DFT results

Formula & Symmetry & Case & Theory & Result & lab value \\
\hline
AlNSc$_2$ & P6$_3$/mmc, hexagonal & - & PBEsol & elastic stiffness c33 230.3 GPa; elastic stiffness c44 74.72 GPa; VRH Poisson's ratio 0.215; v$_L$ (polycrystal) 7.947 km/s; speed of sound (shear waves, polycrystal) 4.790 km/s; θ$_D$^el 628.4 K & - \\
CHf$_2$In MAX phase & P6$_3$/mmc, hexagonal & at p = 8 GPa & r²SCAN & density of states N(E) averaged over approximately E$_F$ ± 0.2 eV 0.228 states/eV per atom & - \\
At$_3$BrN$_4$Sn$_4$ & Fmm2, orthorhombic & - & r2SCAN+D3(BJ) & calculated E$_{gap}$ 0.44 eV & - \\
HgMg$_5$S$_3$Se$_3$ & P3m1, trigonal & - & PBE0 & calculated direct band gap 2.976 eV & - \\
ZrTiSb2 & R-3m & - & OFR2 & heat of formation -0.50 eV per atom & - \\
MoP & P$\bar{6}$m2, hexagonal & - & BLYP & calculated E$_{gap}$ 0.00 eV & band gap 0 eV (a metal, no gap) \\
Cl$_6$CsInZn & P312, trigonal & - & HSE06 & calculated E$_{gap}$ 5.16 eV & - \\
AsCoLa & I4$_1$md, tetragonal & fixed LaRhAs cell & PBEsol+DMFT & maximum long-time d-shell magnetic moment in the paramagnetic phase 0.734 Bohr magnetons; max. d-shell μ$_{inst}$ 1.561 Bohr magnetons; m*/m$_{band}$ 2.051 & - \\